Computed values

antifluorite magnesium stannide(111) slab, film 3.9 angstroms in thickness
functional: PBEsol
IP: 3.74 eV

PbSiC2 (space group R3m), -1% biaxial strain in the (0001) plane, indexed on the ordered cell
functional: PBE+D3(BJ)
calculated largest gap near E_F: 0.488 eV
calculated energy gap between occupied and unoccupied states: 0.488 eV

Zn4S3Te (space group P3m1)
functional: PBEsol
G_H: 30.67 GPa
Young's modulus E in the Hill approximation: 80.02 GPa
C11: 111.9 GPa
C12: 50.01 GPa
C13: 39.63 GPa

Sn2S3Se (space group Cm), sheet, 2 layers
functional: PBE+D3
remark: doubtful
IP: 6.12 eV

Al5As2Sb3 (space group I-4m2), neutral Sb interstitial, 30-atom cell, from the pure elements
functional: r2SCAN
remark: doubtful: it includes the strain energy of another functional's geometry
formation energy E_f: 4.06 eV

zinc metastannate (ZnSnO3) (space group C2/m)
functional: PBE
electron band mass: 0.25 m0

hafnium titanium vanadium oxide HfTi2VO8 (space group Pm), neutral Hf antisite on the Ti site (Hf_Ti) (site 2 of 2), 24-atom supercell
functional: HSE06
remark: doubtful
calculated largest gap near E_F: 2.729 eV

lanthanum tritelluride (LaTe3) (space group Cmcm), ultrathin sheet, 2L
functional: LDA
vacuum work function: 5.36 eV
experimental value: LaTe3 (Cmcm): work function 4.7 eV (film, 20 nm, (010) face, Kelvin probe force microscopy immediately after exfoliation)

zirconium titanate (ZrTiO4) (space group C2/m), (110)-oriented surface, film 3.6 angstroms in thickness
functional: PW91
IP: 7.36 eV

yttrium manganese silicide YMnSi (space group P4/nmm), (100)-oriented surface, film 9.7 angstroms in thickness
functional: PBEsol
average nearest-neighbor distance ⟨d_NN⟩: 2.508 Å
slab thickness d between the centres of the outermost atoms: 7.780 Å
closest atom–atom distance: 2.308 Å

GeSiN2O(001) slab (space group P21), film 14.4 angstroms in thickness
functional: PBE
EA: 3.69 eV

hafnium zirconium nitride Hf4ZrN5 (space group I4/m), neutral N-site vacancy (VN) (next to 4 Hf and 2 Zr), 30-atom cell, chemical potentials of the pure elements
functional: PBEsol
formation energy E_f: 3.51 eV

PdNiGeSi(110) slab (space group Pmm2), film 9.4 angstroms in thickness
functional: PBE
specific surface energy: 0.64 J m-2

B1 lithium chloride(110) slab, film 3.6 angstroms in thickness
functional: PBE+D3(BJ)
IP: 7.00 eV

iron cobalt boride FeCoB2 (space group Pmn21), neutral Co antisite on the B site (CoB) (site 2 of 2), 32-atom cell, chemical potentials of the pure elements
functional: MACE-MPA-0 (machine-learned potential)
formation energy E_f: 2.93 eV

calcium cadmium fluoride CaCdF4 (space group C2/m)
functional: HSE06@PBE
calculated minimum vertical band gap: 6.663 eV

magnesium zinc oxide MgZn3O4 (space group Pmm2), neutral Zn-site vacancy (VZn) (site 2 of 2), 32-atom cell, chemical potentials of the pure elements
functional: MACE-MPA-0 (machine-learned potential)
formation energy E_f: 4.44 eV

Cu2Sb-type diiron arsenide(100) slab, film 5.5 angstroms in thickness
functional: PBE
specific surface energy: 1.40 J m-2

Hf4AgCu intermetallic (space group C2/m), (100)-oriented surface, film 17.0 angstroms in thickness
functional: PBEsol
vacuum work function: 3.96 eV

gallium aluminum nitride Ga3AlN4 (space group Pm)
functional: GFN1-xTB (tight binding)
mean atomic volume: 12.8 Å³ per atom

TaNbCN (space group R3m), neutral Ta antisite on the Nb site (TaNb), 28-atom cell, chemical potentials of the pure elements
functional: PET-OMAD-S (machine-learned potential)
formation energy E_f: 0.03 eV

Ba2TaSnO6 (space group P4/mmm)
functional: r2SCAN
ΔH_f: -2.83 eV atom⁻¹

yttrium bismuth oxide Y2BiO2 (space group I4/mmm), (101)-oriented surface, film 7.4 angstroms in thickness
functional: MACE-MPA-0 (machine-learned potential)
specific surface energy: 0.64 J m-2

Ga3N2As (space group P3m1)
functional: WC
electronic DOS in a window of about ±0.4 eV centered on the Fermi energy: 0.113 states/eV per atom